First-principles data

Compound; Symmetry; Case; Theory; Remark; Result; lab value
ordered SnS0.5Se0.5; Pmn2_1; -; DFT (LDA); -; lowest ω_opt(Γ) (< 0 if imaginary) 38.07 cm⁻¹; -
Li2CuClBr2; P3m1; -; PBE+D3(BJ); -; mean atomic volume 18.2 Å³/atom; -
Zn2InAl3O8; Cm; -; DFT-PBEsol; -; mean atomic volume 11.1 Å³/atom; -
PtPdSe2S2; -; two-dimensional (2D) nanosheet, uniaxially strained by +1.5% along a shortest lattice vector; DFT-r2SCAN; -; computed band-gap energy 1.38 eV; -
ordered W0.5Mo0.5O3; Amm2; -; DFT-PBE; -; mean atomic volume 14.5 Å³/atom; -
GeBi3SbTe7; P3m1; ε_biax = -1.5% in the (0001) plane; HSE06@PBE; -; computed Eg^dir 0.673 eV; -
mercury (Hg); P6/mmm; -; WC; doubtful; DOS within ~0.2 eV of EF 0.183 states/eV per atom; -
TaWMoN3; R3; +4.5% biaxial strain in the (0001) plane, other dimensions held; DFT-r2SCAN; doubtful: the average over energy may be far from the value at the Fermi level itself, and can even change the other way; DOS within ~0.2 eV of EF 0.544 states/eV per atom; -
Si3Ge5; P-43m; -; DFT-PBEsol; -; "isotropic Poisson ratio (VRH) 0.219; estimated Vickers hardness (empirical correlation) 8.196 GPa; polycrystalline longitudinal elastic wave velocity vl 5.952 km s⁻¹; shear sound speed (polycrystalline) 3.570 km s⁻¹; elastic Debye temperature θD 420.9 K"; -
CsNaPb2Br6; P4/mmm; -; DFT-PBEsol; without LO-TO splitting; highest-frequency Γ mode without LO–TO splitting 163 cm⁻¹; -
Cu3In2GaO6; C2/m; -; MACE-MPA-0 (machine-learned potential); -; bulk modulus B 122 GPa; -
SrFe2P4O14; P-1; spins ferromagnetic; DFT-PBEsol; -; mean atomic volume 12.3 Å³/atom; SrFe2P4O14 (P-1): volume 12.15 Å³/atom (298 K, diffraction)